{"compound": "GeS", "space_group": "P42/mnm", "experimental value": "GeS (Pnma): volume 20.48 Å³/atom (diffraction)", "method": "r2SCAN", "volume [Å³ per atom]": 20.9}
{"compound": "La13Ga2", "space_group": "P-1, triclinic", "method": "r2SCAN", "volume [Å³ per atom]": 34.8}
{"compound": "NaCu2AsSe4", "space_group": "I-42m", "method": "r2SCAN", "volume [Å³ per atom]": 23.6}
{"compound": "La2PdAs", "space_group": "Cmcm, orthorhombic", "method": "r²SCAN+rVV10", "volume [Å³ per atom]": 27.7}